Simulation summary

[PBEsol] VNbO₄ (C2/c, #15): formation energy = -2.55 eV/atom
[HSE12s] MnCdZn₂ (I4/mmm, #139): density of states within about 0.4 eV of the Fermi level = 0.287 states/eV per atom, largest spin moment on one atom = 4.404 μB
[HSE06] Na₃ScCl₆ (R3̄, #148): theoretical band gap = 5.82 eV
[GLLB-SC] SrPtP₆ (C2/m, #12) (remark: doubtful): hole mass (harmonic mean over directions) = 0.399 m_e
[EAM (force field)] delta-Al₃Ni₂: volume = 13.4 Å³/atom
[rev-vdW-DF2] Mo₃SSe₅ (Cm, #8): hole mass (harmonic mean over directions) = 0.944 m_e
[SCAN+rVV10] trigonal Se (remark: doubtful: it relaxed to a cell whose proportions differ from the given one's by over 8%): volume = 26.9 Å³/atom [measured: volume 26.10 Å³/atom (diffraction)]
[B3LYP] CS₂ (Pnma, #62): theoretical smallest direct gap = 4.651 eV